Computed values

With SCAN+rVV10, we obtain for a neutral Ca vacancy (site 2 of 2) in Ca2Au2PSb [P3m1] (24-atom cell, from the pure elements) (remark: doubtful: it includes the strain energy of another functional's geometry) a defect formation energy of 3.7 eV.

With PBEsol+DMFT, we obtain for AgCo4MnTe2Se6 [R3m] a largest long-lived d-shell local moment in the paramagnetic state of 3.994 μ_B and a max. instantaneous d moment of 4.091 μ_B.

Calculations on a neutral O vacancy (site 1 of 2) in La4Cu3S4O4 [Fmm2] (30-atom cell, from the pure elements) with MACE-MPA-0 (machine-learned potential) yield a defect formation energy of 3.4 eV.

Calculations on a (100)-oriented surface of CuYAs2 [I4/mmm, #139] (slab thickness = 9.6 Å) with DFT (r2SCAN) yield a computed band gap of 0.0 eV.

Calculations on Ru7Co3 [P-6m2] with DFT (LDA) (remark: doubtful: it includes the strain energy of another functional's geometry) yield a formation energy of 0.1 eV atom⁻¹.

Calculations on substitutional Sb on the Sn site in tetragonal perovskite TiSnO3 [P4mm, #99] (1 out of 8) with hybrid DFT (HSE06) yield a computed width of the largest electronic gap close to EF of 1.659 eV, a computed energy gap between occupied and unoccupied states of 0.000 eV, a total spin moment per cell of 0.997 μ_B and a largest atomic spin magnetic moment of 0.153 μ_B. In experiments on undoped TiSnO3 (R-3), the band gap is 1.82 eV (powder, diffuse reflectance).

Calculations on AlCu2IrSc4 [R-3m, #166] with GAM yield an electronic density of states near the Fermi level (within about 0.4 eV) of 0.686 states/eV per atom.

Calculations on Mg substituting for Mn in TiMn2 [Fd-3m] (1 in 16) with DFT (PBEsol) yield a substitution energy of 2.0 eV.